C1 Ca3 S1 in Pm-3m, no. 221 was studied in rSCAN, where its V/N equals 23.4 A^3/atom.
L10 NiFe was studied in DFT (PBEsol), where its average DOS within approximately ±0.2 eV of the Fermi level equals 0.627 states/eV per atom, its average band velocity magnitude at E_F equals 4.506 10⁵ m/s, its spin polarization near E_F equals -30.38 % and its largest local spin magnetic moment μ_spin equals 2.522 μ_B. In experiments on Fe0.5Ni0.5 (alloy, Fm-3m), the ordered moment is 2.6 μB (for Fe, neutron diffraction and magnetometry).
In1 Te1 in R3m, no. 160 was studied in CHGNet 0.3.0+D3(BJ) (machine-learned potential) (remark: doubtful: it relaxed to a cell whose proportions differ from the given one's by over 8%), where its V/N equals 35.0 A^3/atom. When In1 Te1 (Fm-3m) is measured, the volume is 29.22 Å³/atom (diffraction).
Within DFT (PBE), strontiofluorite (SrF2) (under biaxial strain of -0.5% in the (110) plane) is found to have a V/N of 16.6 A^3/atom. Experiment gives unstrained SrF2 (Fm-3m) a volume of 16.26 Å³/atom (diffraction).
NaInO2 in R-3m (on the lattice of AgInO2) was studied in SevenNet-0 (machine-learned potential) (remark: without LO-TO splitting), where its top zone-centre optical mode equals 520 cm^-1.
C1 Hf1 in P63/mmc, no. 194 was studied in rSCAN (remark: doubtful: it includes the strain energy of another functional's geometry), where its total energy with respect to the P63mc structure (form 1) equals -296.7 meV/atom.
Within PET-OMat-S (machine-learned potential), Ni1 O3 Zn2 in P-3m1, no. 164 (under biaxial strain of -3% in the (0001) plane) is found to have a V/N of 9.6 A^3/atom.
Ge3 N8 Si3 in P-6, no. 174 (+3% uniaxial deformation along [0001], cell otherwise fixed) was studied in DFT (PBEsol), where its effective mass of electrons equals 0.35 mₑ.
Pb2ZrTiO6 in P4mm was studied in DFT (PBEsol), where its hole effective mass (harmonic mean over directions) equals 0.550 mₑ.
Within DFT (PBEsol), matlockite (PbFCl) (-1.5% [001] uniaxial strain) is found to have a lowest zone-centre optic mode frequency (negative when imaginary) of 45.89 cm^-1, a mean electronic dielectric constant ε_∞ of 4.814, a directionally averaged long-wavelength refractive index of 2.194 and a birefringence (n_e − n_o) of -0.122. Measurements on unstrained PbFCl (matlockite, P4/nmm) find a refractive index of 2.1 (at 589 nm).
Within DFT (r2SCAN), Bi2 O6 Pb1 Ti1 in R3, no. 146 (under biaxial strain of -1% in the (0001) plane) is found to have a calculated direct band gap of 2.589 eV.
Ba1 S1 in P63/mmc, no. 194 (wurtzite starting geometry) was studied in vdW-DF-cx, where its energy relative to the rock-salt phase equals 192.0 meV/atom.